Simulation summary

Sc5SiSe4 (space group I4/m) by DFT-r2SCAN -> N(E) within ~0.4 eV of E_F 0.465 states/eV per atom, Hill shear modulus 52.35 GPa, Young's modulus E in the Hill approximation 129.8 GPa, elastic constant C11 164.8 GPa, elastic constant C12 47.33 GPa, elastic constant C13 30.06 GPa
ordered InP0.25As0.75 (space group Cm), (010) surface plane, 6.4 Å film by DFT-PBEsol -> surface energy per unit area 0.61 J/m^2
CuZnF5 (space group C2/c), neutral F vacancy defect (site 3 of 3), 28-atom cell by r2SCAN+D4 (remark: not the ground state) -> total magnetization of the cell 7 μ_B, maximum local spin moment 1.183 μ_B
Sr2Au2Sb (space group P4/mbm) by PET-MAD-S 1.6 (machine-learned potential) -> formation enthalpy -0.85 eV/atom
TiSn4S8Se2 (space group C2/m), two-dimensional (2D) nanosheet, 2 layers by PET-OMAD-S+D3(BJ) (machine-learned potential) -> cleavage energy E_cl 0.58 J/m^2
LaScVAsO8 (space group I-4m2) by DFT-PBEsol -> V/N 13.3 Å³/atom
AgCd2GaS2Se2 (space group Pm), Al incorporated on the Ga sublattice, 1 in 4 by DFT-r2SCAN -> substitution energy -0.88 eV
NiAs-type SnCu (space group P63/mmc), Ga substituting for Sn, 1 in 16 by DFT-r2SCAN -> N(E) within ~0.4 eV of E_F 0.278 states/eV per atom
reznitskyite (CaMgVO4F), Y incorporated on the Ca sublattice, 1 in 4 by r2SCAN+D3(BJ) -> total magnetization of the cell 1 μ_B, maximum local spin moment 0.737 μ_B
Y2Ni4ZnAs3 (space group P-4m2), neutral Ni vacancy defect (site 3 of 3), 30-atom cell by r2SCAN+rVV10 -> N(E) within ~0.4 eV of E_F 0.551 states/eV per atom
α-SnO (space group P4/nmm), Mn substituting for Sn, 1 in 16 by r2SCAN+rVV10 -> N(E) within ~0.4 eV of E_F 0.025 states/eV per atom, spin polarization near the Fermi level 0.48 %, total magnetization of the cell 5 μ_B, maximum local spin moment 4.221 μ_B
Ti5S4 (space group I4/m), N substituting for S, 1 in 12 by SOGGA (remark: doubtful: it includes the strain energy of another functional's geometry) -> substitution energy 1.03 eV
Y6NiIn2 (space group P-62m), neutral native Y interstitial, 27-atom cell by DFT-PBEsol -> N(E) within ~0.4 eV of E_F 1.178 states/eV per atom
TaNb7As3P5 (space group C2), neutral As vacancy (next to 4 Nb and 2 Ta), 32-atom cell by r2SCAN+D3(BJ)-ATM -> calculated occupied-unoccupied gap 0.000 eV
Pd3Bi (space group Pmma), (100) surface plane, 16.4 Å film by DFT-PBEsol -> surface energy per unit area 1.07 J/m^2
ordered Cd0.75Hg0.25S (space group Pm) by DD-PBE0 -> calculated widest gap in the density of states around E_F 1.711 eV, calculated occupied-unoccupied gap 1.711 eV
IrCoCuAl (space group F-43m), (110) surface plane, 6.2 Å film by optPBE-vdW -> N(E) within ~0.2 eV of E_F 1.089 states/eV per atom, spin polarization near the Fermi level -60.11 %, maximum local spin moment 1.415 μ_B
stannite Cu2ZnSiTe4, Sn incorporated on the Zn sublattice, 1 in 4 by DFT-r2SCAN (remark: doubtful) -> total magnetization of the cell 0.222 μ_B, maximum local spin moment 0.030 μ_B
BPSe4 (space group I-4), (100) surface plane, 11.2 Å film by DFT-HSE06 -> electron affinity χ 3.75 eV
Ti3NbC2N2 (space group R3m) by DFT-r2SCAN -> V/N 10.1 Å³/atom
MgS2 (space group Pa-3), (001) surface plane, 15.2 Å film by DFT-r2SCAN -> surface energy per unit area 0.48 J/m^2
TaVFe4 (space group F-43m), neutral Ta vacancy defect, 24-atom cell by PBEsol+SOC (remark: doubtful) -> N(E) within ~0.4 eV of E_F 1.185 states/eV per atom, largest single-atom μ_orb (magnitude) 0.073 μ_B
Ni3Cu7 (space group C2/m), (010) surface, 5.3 Å film by DFT (LDA) -> vacuum work function 5.19 eV
MgGePAs (space group I212121) by DFT-PBEsol -> K_0 63 GPa
NbMoN2 (space group P63/mmc), F incorporated on the N sublattice, 25% F by DFT-r2SCAN (remark: doubtful: the result may have an error that comes from the set-up or the analysis) -> mean dopant–neighbour distance over the 6 closest atoms 2.523 Å
BaSr2Zn (space group P4/mmm) by optB88-vdW -> N(E) within ~0.2 eV of E_F 0.902 states/eV per atom, mean magnitude of the group velocity on the Fermi surface 3.580 10⁵ m/s
MgSc4Al5 (space group P4/mmm), (110) surface plane, 4.5 Å film by DFT-r2SCAN -> mean distance to the closest neighbouring atom 2.853 Å, vertical distance between the film's topmost and bottommost nuclei 3.737 Å, shortest interatomic distance d_min 2.807 Å
LaSe2 (space group C2/m), As substituting for Se (4-fold site), 1 in 20 by TPSSh (remark: doubtful) -> calculated widest gap in the density of states around E_F 0.662 eV, calculated occupied-unoccupied gap 0.662 eV [experimental value: LaSe2 (P21/c): band gap = 1.06 eV (film, optical transmission)]
Ta2ZnBr2Cl4 (space group C2/m) by rev-vdW-DF2 -> V/N 21.7 Å³/atom
Cs2RbGaF6 (space group Fm-3m), (110) surface plane, 12.9 Å film by DFT-HSE06 -> IP 8.35 eV
LiZnCl3, neutral Cl vacancy defect (4-fold site) in a sheet, 40-atom cell, from the pure elements by r2SCAN+rVV10 -> defect formation enthalpy ΔH_f 4.14 eV
ordered Ca3Ga0.5Al0.5, slab cut parallel to the (100) plane, about 13 Å thick ({110} on the underlying tetragonal axes), with In for the outermost Al by DFT-HSE06 -> vacuum work function 3.00 eV